DFT results

At the r2SCAN+rVV10 level, Sn2H4O2SSe [Pc, No. 7] shows a formation enthalpy of -0.28 eV/atom.
At the SOGGA11 level, Zr3TiC2Sn2 [P3m1, No. 156] shows a formation enthalpy of -1.02 eV/atom.
At the rev-vdW-DF2 level, WMoZr2Pt2S12 [C2, No. 5] shows a density ρ of 5.654 g/cm3, a ⟨dNN⟩ of 2.413 Å, a lattice parameter a of 12.99 Å, a unit-cell parameter b of 10.32 Å, a lattice parameter c of 6.088 Å and a lattice parameter β (conventional cell) of 117.1 °.
At the DFT (r2SCAN) level, hexagonal NiSrO3 (+1.6% biaxial strain in the (11-20) plane) shows a volume of 12.1 Å^3/atom.
According to MACE-MPA-0 (machine-learned potential), CuCo3Zr8 [C222, No. 21] (+1% biaxial strain in the (010) plane) has a volume of 18.8 Å^3/atom.
In experiments on CO2 (Pa-3) at ambient pressure, the volume is 14.82 Å³/atom (150 K, diffraction). According to HSE06+D3, CO2 [P4_2/mnm, No. 136] (at 0.5 GPa) (remark: doubtful: two programs disagree under rVV10) has a volume of 14.3 Å^3/atom.
At the DFT (r2SCAN) level, AlZn5Ag2 [I4/mmm, No. 139] (started as I4mm) shows a volume of 15.1 Å^3/atom.
According to WC, GaRh5As [P4/mmm, No. 123] (on the lattice of Pt5GaAs) has a near-Fermi-level density of states (DOS, window half-width ≈ 0.2 eV) of 1.238 states/eV per atom.
According to DFT (PBEsol), ZnAs2 [I4_122, No. 98] has a structural energy difference relative to the P-3m1 form of -144.5 meV/atom.
At the PBEsol+D3(BJ) level, Lu2Ba2O5 [Ima2, No. 46] (remark: doubtful: it includes the strain energy of another functional's geometry) shows a formation enthalpy of -3.42 eV/atom.
At the DFT (r2SCAN) level, Ga2Al2As3Sb [R3m] shows a formation enthalpy of -0.42 eV/atom.
According to DFT-LDA, Hf2Ca3Se7 [I4/mmm, No. 139] has a near-Fermi-level density of states (DOS, window half-width ≈ 0.4 eV) of 0.140 states/eV per atom.